Computed values

Measurements on unstrained SnCl2 (Pnma) find a volume of 26.49 Å³/atom (diffraction). Within DFT-LDA, tin dichloride in C2/m ((100) plane strained biaxially by +2.4%) is found to have an average volume per atom of 25 A^3/atom.
Al2 As2 Ga1 P1 in P3m1 (under 4 GPa) was studied in PBEsol+D3(BJ), where its average volume per atom equals 21 A^3/atom.
Within GGA-PBEsol, Pb1 Si5 in C2/m is found to have an average volume per atom of 23 A^3/atom.
In experiments on RbTaO3 (C2/m), the volume is 16.53 Å³/atom (diffraction). Within r²SCAN, cubic perovskite rubidium tantalate is found to have an average volume per atom of 13 A^3/atom.
Cu1 Ga1 Hg2 S1 Se1 Te2 in P1 was studied in r²SCAN, where its average volume per atom equals 27 A^3/atom.
La3 Mo1 O6 in R-3 was studied in CHGNet 0.3.0 (machine-learned potential) (remark: not the ground state; doubtful: it relaxed to a cell whose proportions differ from the given one's by over 8%), where its average volume per atom equals 16 A^3/atom.
Within HSE, Ba10 Cd1 Mg1 in I4/mmm is found to have an average volume per atom of 59 A^3/atom.
Experimentally, O8 Se1 Te3 (P-1) at ambient pressure has a volume of 14.64 Å³/atom (diffraction). Within HSE, O8 Se1 Te3 in C2 (under 4 GPa) is found to have an average volume per atom of 14 A^3/atom.
When unstrained GaSe (P63/mmc) is measured, the volume is 24.24 Å³/atom (diffraction). gamma-gallium monoselenide in R3m (+2% uniaxial deformation along [1-100]) was studied in SevenNet-l3i5+D3(BJ) (machine-learned potential), where its average volume per atom equals 25 A^3/atom.
Ca2ScAg3 in P4/mmm was studied in r²SCAN, where its average volume per atom equals 23 A^3/atom.
Measurements on InNbO4 (P2/c) find a volume of 11.96 Å³/atom (diffraction). Within r²SCAN+rVV10, InNbO4 in I41/a is found to have an average volume per atom of 11 A^3/atom.
ZrTiSnSe6 in P3m1 (+0.5% uniaxial strain along [0001]) was studied in HSE06+D3, where its average volume per atom equals 25 A^3/atom.
Br4 Cs2 In1 Na1 in P2/m was studied in SevenNet-l3i5 (machine-learned potential), where its average volume per atom equals 41 A^3/atom.
Co1 Ru1 Si3 V1 in R3m ((0001) plane strained biaxially by -1%) was studied in N12, where its average volume per atom equals 14 A^3/atom.
Cd1 Hg1 S1 Te1 in Pmm2 was studied in PET-OMAD-S (machine-learned potential), where its average volume per atom equals 29 A^3/atom.
Within rev-vdW-DF2, Ge3 Pb4 Sn1 in R3m is found to have an average volume per atom of 35 A^3/atom.
As measured, Rh (Fm-3m) at ambient pressure has a volume of 13.75 Å³/atom (diffraction). Within DFT-LDA, hexagonal close-packed metallic rhodium (under 4 GPa) is found to have an average volume per atom of 13 A^3/atom.
Al4 Ge1 O10 Si1 in Amm2 was studied in GGA-PBEsol, where its average volume per atom equals 10 A^3/atom.
When CaZrSi2O7 (C2) is measured, the volume is 12.38 Å³/atom (diffraction). Within MACE-MPA-0 (machine-learned potential), gittinsite (CaZrSi2O7) is found to have an average volume per atom of 13 A^3/atom.
Experimentally, unstrained Se (P3121) has a volume of 27.26 Å³/atom (diffraction). Within PET-OMat-S+D3(BJ) (machine-learned potential), trigonal elemental selenium ((0001) plane strained biaxially by +3%) is found to have an average volume per atom of 26 A^3/atom.
Cu1 Ir2 Sn1 in Fm-3m was studied in GGA-PBEsol, where its average volume per atom equals 15 A^3/atom.
Within PET-OMat-S (machine-learned potential), Cr3 Ir1 N1 in Pm-3m is found to have an average volume per atom of 11 A^3/atom.
Hf1 N4 Sc1 Ti2 in P2/m was studied in SevenNet-l3i5 (machine-learned potential), where its average volume per atom equals 11 A^3/atom.
Br1 O4 P3 in P4/mmm was studied in r²SCAN, where its average volume per atom equals 12 A^3/atom.